[HSE] monoclinic In7N2P3As2 in Cm: theoretical max. energy gap near EF = 0.377 eV, theoretical HOMO-LUMO energy gap ΔEHL = 0.377 eV
[HSE12] Zr5In3 in Fmmm, (110) surface, 10.2 Å film: DOS within ~0.2 eV of EF = 0.752 states/eV per atom
[GGA-PBEsol] CsAc2F7 in Cmmm, (100) surface, 7.8 Å film: surface energy per unit area = 0.34 J m-2
[HSE] tetragonal WPdNi6 in P4/mmm, Pt atom occupying a Pd lattice site (PtPd), 1 in every 4 substituted: substitutional energy = -0.31 eV
[r²SCAN] tetragonal LaPt2B2C in I4/mmm: length of lattice vector a = 3.883 Å, c-axis length = 10.75 Å, density ρ = 11.53 g/cm³, mean NN distance = 1.961 Å, shortest interatomic distance = 1.484 Å; vs measured: a = 3.868 Å
[GGA-PBEsol] cubic CuRh2O4, N atom occupying an O lattice site (NO), 1 in every 16 substituted (remark: doubtful: the cell isn't fully relaxed): DOS within ~0.4 eV of EF = 0.848 states/eV per atom, net μ_spin per cell = 0.000 μB, maximum atom-resolved spin moment = 0.000 μB
[r2SCAN+D3(BJ)] SnO2 in P-3m1 (remark: doubtful): harmonic mean of the directional hole effective masses = 2.803 m₀
[r²SCAN] orthorhombic Ti3AlB4 in Pmmm: length of lattice vector a = 3.031 Å, b-axis length = 3.291 Å, c-axis length = 8.222 Å